Computed values

Compound, Symmetry, Case, Theory, Remark, Result, lab value
monoclinic Rb3Ba2W2O8(AsO4), P21/m, -, r2SCAN0, -, computed smallest direct gap 6.18 eV; density 4.72 g/cm³; ΔE vs. competing phases 42 meV per atom, -
monoclinic W2TeSeS2, Pm, -, DD-r2SCANH with spin-orbit coupling, -, DD-r²SCANH Eg(min. direct) − Eg(fundamental) 0.27 eV, -
SbSiTe3, R-3, -, r2SCAN+D4, -, density 5.40 g/cm³; ΔE vs. competing phases -24 meV per atom, -
monoclinic SrNd3Ti4O12, Pm, "double counting: following, bands: r2scan, kelvin: 600, wavelength: 5000", "r2SCAN+DMFT at 600 K with no U on the anions, paramagnetic, from the conductivity under 0.5 eV", -, "ħω_p (DMFT, σ(ω) integrated from 0 to 0.5 eV) 2.46 eV", -
monoclinic TiSn5O12, Pc, carriers: electrons, "HSE06 with spin-orbit coupling where it matters, at 300 K", -, electron density-of-states effective mass (HSE06) 0.48 m₀, -
cubic LuHfRhIr, F-43m, gap: HSE06, "Meep, on r2SCAN", -, mask ΔBF between two pitches 7.3 nm; image contrast of the mask's dense lines 93.9 %, -
Sn3GeS4, R3, -, r2SCANh, -, E_form -0.4 eV per atom, -
orthorhombic BaPt3Zn2, Cmmm, -, "the Boltzmann equation for a metal (r2SCAN, scaled by Ziman's formula, with PBEsol's spin-orbit correction)", -, "phonon-limited resistivity at 77 K from the Ziman formula (r2SCAN, including any spin-orbit correction) 6.87 μΩ cm", -
trigonal Ta8MoGa2Sn(0001) slab, P-3m1, -, DFT (r2SCAN), -, specific surface energy 1.9 J/m², -
tetragonal SmPd5Ag4, P4/mmm, -, "phonons alone in r2SCAN, at 300 K", -, electron mean free path λ at room temperature (r2SCAN) 32.0 nm, -
hexagonal Sc2Ti3B10, P6/mmm, -, DFT (r2SCAN), -, bulk modulus 232 GPa, -
orthorhombic copper(II) oxide, Pbam, -, r2SCAN+U, -, cell volume per atom 10 Å³/atom, CuO (C2/c): volume = 10.11 Å³/atom (diffraction)
tetragonal beryllium orthovanadate, P-4, temperature: 300, hybrid DFT (HSE06), -, "maximum directional lattice thermal conductivity κ_lat at room temperature (BTE with HSE06 force constants) 18.58 W/(m K); average lattice thermal conductivity without isotope scattering at room temperature from the Boltzmann transport equation using HSE06 18.61 W/(m K); four-phonon scattering rate normalized to the total rate for heat-carrying phonons at room temperature (BTE at the HSE06 level) 6.3 %; phonon mean-free-path at a normalised accumulated thermal conductivity of 0.5 at room temperature (Peierls–Boltzmann equation, HSE06) 73.9 nm; aa component of the lattice thermal conductivity tensor at room temperature (phonon Boltzmann equation, DFT-HSE06) 18.58 W/(m K); b-axis lattice thermal conductivity at room temperature (HSE06, phonon BTE) 18.58 W/(m K)", -
tetragonal PdBe2, I4/mmm, -, DFT (r2SCAN), -, magnetization M 0.0 Bohr magnetons per atom, -
tetragonal Cu2HgSiS4, I-42m, -, hybrid DFT (HSE06), -, E_form -0.5 eV per atom, -
rhombohedral Na2BaW2O8, R-3, -, DFT (r2SCAN), -, shear modulus μ 17 GPa; E-modulus 44 GPa, -
Na4NiO3, C2/m, -, r2SCAN+U, -, computed band gap 1.5 eV, -
monoclinic cuprous selenide, P21/c, -, hybrid DFT (HSE06), -, computed smallest direct gap 1.06 eV, "Cu2Se (fluorite, Fm-3m): band gap = 1.2 eV (300 K, direct, uncertain)"
orthorhombic Mn7IrO16, Cmmm, -, r2SCAN+U, the magnetic order is undecided, magnetization M 0.6 Bohr magnetons per atom, -
trigonal ScAl18N17, P3m1, -, DFT (r2SCAN), -, shear modulus μ 110 GPa; E-modulus 275 GPa, -
rhombohedral molybdenum ditelluride, R3m, -, "r2SCAN, on the structure from HSE06+D3, of the electrons alone, at long wavelengths", -, index of refraction computed with r²SCAN 4.165; r²SCAN-calculated refractive index anisotropy Δn 0.948, "MoTe2 (2H, P63/mmc): refractive index = 4.9 (single crystal, in the basal plane, 77 K, long-wavelength limit, n-type); MoTe2 (P63/mmc): size of the birefringence = 1.54 (roughly, negative, for light of 1,550 nm, by spectroscopic ellipsometry, on exfoliated multilayer flakes)"
rhombohedral Bi2CoFeO6, R3, -, hybrid DFT (HSE06), -, magnetization M 0.0 Bohr magnetons per atom, -
trigonal Ca4MgAl10C10, P-3m1, -, DFT (r2SCAN), -, computed band gap 1.1 eV, -
trigonal MgInAsSe, P3m1, -, hybrid DFT (HSE06), -, E_form -0.8 eV per atom, -
monoclinic Bi4InS7, Cm, -, r2SCAN+rVV10, -, charge-current spin polarization Pj (majority spin positive) 0.00 %; rms Fermi velocity 3.38 10⁵ m/s; minimum plasma frequency over all directions 1.57 eV; resistivity × mean free path (ρλ) 39.4 10⁻¹⁶ Ω m²; ρλ along the best axis 30.1 10⁻¹⁶ Ω m²; product of bulk resistivity and mean free path along the least favourable axis 66.7 10⁻¹⁶ Ω m², -
DyNi4B, P6/mmm, "(0001) surface, no spin", DFT (r2SCAN), -, specific surface energy 2.1 J/m², -
TaNb2MoS2, P4mm, -, DFT (PBEsol), -, E_form -0.7 eV per atom, -
monoclinic Sc4Zr2SiS5(131) slab, C2/m, -, DFT (r2SCAN), -, work function 3.0 eV, -
MgAlPS, R3m, (11-20) surface, DFT (r2SCAN), -, ionization potential 5.6 eV, -
triclinic Rb4Na2PdGe2S8, P-1, -, rev-vdW-DF2, -, cell volume per atom 27 Å³/atom, -
Mg2Cd8Sb3As17, C2, (111) surface, r2SCAN+rVV10, perhaps lowered by a distortion, specific surface energy 0.7 J/m², -
zinc-blende AlAs, F-43m, (110) surface, DFT (r2SCAN), -, ionization potential 5.6 eV, AlAs (F-43m): ionisation energy = 6 eV